At the DFT-r2SCAN level, TiRu2O6 [No. 139] shows a mean atomic volume of 9 Å³ per atom.
At the DFT-HSE06 level, NaOsO3 [No. 148] shows a magnetization M of 0.0 μ_B/atom.
According to r2SCAN+U+rVV10, Bi2CuCoO6 [No. 1] has a mean atomic volume of 12 Å³ per atom.
According to r2SCAN+U, Ba2Mn(OH)6 [No. 14] has an elastic shear modulus of 20 GPa and an elastic modulus of 53 GPa.
According to r2SCAN+rVV10, KSbN2 [I-42d] has a magnetization M of 0.0 μ_B/atom.
At the DFT-r2SCAN level, MnFeCo2Al3 [No. 107] shows an E_f of -0.4 eV/atom.
According to DFT-r2SCAN, MnRhCuAl2 [No. 107] has a ρ of 6.82 g/cc, an energy above the lowest-energy combination of other phases of 69 meV atom⁻¹, an atomisation energy per atom of 4.51 eV/atom and a Fermi-level density of states of 0.46 per eV per atom.
At the DFT-r2SCAN level, Mn2FeGe [No. 119] shows a ρ of 7.63 g/cc, an energy above the lowest-energy combination of other phases of 30 meV atom⁻¹, an atomisation energy per atom of 3.86 eV/atom and a Fermi-level density of states of 0.44 per eV per atom.
At the DFT-HSE06 level, NaInSnO4 [No. 14] shows a magnetization M of 0.0 μ_B/atom.
At the DFT-r2SCAN level, SiO [No. 20] shows an E_f of -2.2 eV/atom. As measured, SiO (amorphous) has a formation enthalpy of -2.3091 eV/atom (298 K, recalculated from heats of solution; sublimed and condensed at 900 C, HF solution calorimetry).
According to DFT-r2SCAN, InTaN [Cmc21] has a ρ of 10.63 g/cc, an atomisation energy per atom of 5.89 eV/atom and a Fermi-level density of states of 0.21 per eV per atom.
According to DFT-HSE06, delafossite CuGaO2 [No. 166] has a calculated min. direct gap of 3.82 eV. When CuGaO2 (Pna21) is measured, the band gap is 1.47 eV (powder, diffuse reflectance absorption edge).
According to DFT-r2SCAN, MgSiO3 [C2/m] has a mean atomic volume of 10 Å³ per atom. Measurements on MgSiO3 (Pbca) find a volume of 10.43 Å³/atom (diffraction).
At the r2SCAN+U level, perovskite YCrO3 shows a mean atomic volume of 11 Å³ per atom.
According to r2SCAN+U, SrCu3Tc4O12 [No. 204] has an elastic shear modulus of 102 GPa and an elastic modulus of 267 GPa.
According to DFT-r2SCAN, the (100) Li2LaV2O6 surface [No. 123] has a surface formation energy of 1.0 J/m2.